Calculations on HfNiGe in F4̄3m (-3.6% biaxial strain in the (001) plane) with PBE yield a mean atomic volume of 16.1 Å3/atom.

With PBEsol+D3, we obtain for Cd2PbS3 in I-4m2 a mean atomic volume of 27.0 Å3/atom.

With PBEsol, we obtain for LuBi₂O₄I in P4/mmm a mean atomic volume of 17.7 Å3/atom. In the lab, LuBi2O4I (P4/mmm) shows a volume of 17.89 Å³/atom (diffraction).

Calculations on rock-salt PbSe in Fm-3m with LDA yield a mean atomic volume of 27.4 Å3/atom. In the lab, it shows a volume of 28.71 Å³/atom (diffraction).

With PBE, we obtain for face-centered cubic La (+1% biaxial strain in the (001) plane) a mean atomic volume of 37.2 Å3/atom. As measured, unstrained La (Fm-3m) has a volume of 37.13 Å³/atom (diffraction).

With PBEsol, we obtain for sulvanite Cu₃NbSe₄ in P4̄3m a mean atomic volume of 21.9 Å3/atom.

Calculations on B3 BeTe with PBE yield a mean atomic volume of 22.7 Å3/atom.

Calculations on InBN₂ in P4̄m2 (-1% biaxial strain in the (110) plane) with SevenNet-0 (machine-learned potential) yield a mean atomic volume of 10.2 Å3/atom.

Calculations on Cs₂SnI₆ double perovskite with PET-MAD-S 1.6 (machine-learned potential) yield a mean atomic volume of 44.9 Å3/atom. Experimentally, Cs2SnI6 (Fm-3m) has a volume of 43.67 Å³/atom (293 K, diffraction).

Calculations on Mg₂SiO₄ in Fd3̄m (-0.8% biaxial strain in the (001) plane) with PBEsol yield a mean atomic volume of 9.3 Å3/atom. When unstrained Mg2SiO4 (Fd-3m) is measured, the volume is 9.36 Å³/atom (diffraction).

Calculations on Al₃BN₂P₂ in P4̄m2 (+0.8% uniaxial strain along [001]) with MACE-MPA-0+D3(BJ) (machine-learned potential) yield a mean atomic volume of 12.7 Å3/atom.

Calculations on L11 PtCu in R-3m with LDA yield a mean atomic volume of 13.1 Å3/atom.

Calculations on KI in Fm-3m (at 3 GPa) with MS2 yield a mean atomic volume of 37.8 Å3/atom. Experiment gives KI (Fm-3m) at ambient pressure a volume of 43.78 Å³/atom (diffraction).

With PET-OMAD-S (machine-learned potential), we obtain for GaAl₂P₃ in I4̄m2 a mean atomic volume of 20.3 Å3/atom.

Calculations on fluorite-type BaCl₂ (at 2 GPa) with PET-MAD-S 1.6 (machine-learned potential) yield a mean atomic volume of 31.2 Å3/atom. When BaCl2 (Fm-3m) at ambient pressure is measured, the volume is 32.95 Å³/atom (diffraction).

With PBE, we obtain for NiSi₂ in Fm3̄m a mean atomic volume of 13.5 Å3/atom. Measurements on it find a volume of 13.17 Å³/atom (diffraction).

Calculations on ordered ZnS₀.₅Te₀.₅ in P4̄m2 (-1.5% biaxial strain in the (001) plane) with PBEsol yield a mean atomic volume of 23.0 Å3/atom.

With PBEsol, we obtain for Ti2Ag in I4/mmm a mean atomic volume of 16.5 Å3/atom.

Calculations on Na₂O in Fm3̄m (at 2.5 GPa) with PET-OMAD-S (machine-learned potential) yield a mean atomic volume of 13.5 Å3/atom. Measurements on Na2O (Fm-3m) at ambient pressure find a volume of 14.25 Å³/atom (diffraction).

Calculations on WTiC in I-4m2 with PET-OMAD-S (machine-learned potential) yield a mean atomic volume of 12.6 Å3/atom.

With PET-OMAD-S (machine-learned potential), we obtain for SiO₂ in Cc (at 3 GPa) a mean atomic volume of 13.5 Å3/atom. In the lab, SiO2 (Cc) at ambient pressure shows a volume of 14.65 Å³/atom (diffraction).

With r2SCAN, we obtain for L12 YIn₃ (+0.5% biaxial strain in the (001) plane) a mean atomic volume of 24.8 Å3/atom. In the lab, unstrained YIn3 (Pm-3m) shows a volume of 24.33 Å³/atom (diffraction).

Calculations on Cr₃Ga in Pm3̄n with PBEsol yield a mean atomic volume of 11.7 Å3/atom. Measurements on it find a volume of 12.58 Å³/atom (diffraction).

With PBEsol, we obtain for Sc₃BSn in Pm3̄m a mean atomic volume of 19.5 Å3/atom. In the lab, Sc3BSn (Pm-3m) shows a volume of 19.10 Å³/atom (diffraction).